Experimentally, MgZnO2 (alloy, P63mc) has a band gap of 4.5 eV (film). When magnesium zinc oxide (MgZnO2) [R3m, #160] (-1.2% biaxial strain in the (0001) plane) is calculated with PBE0@PBE, the calculated direct band gap is 4.217 eV.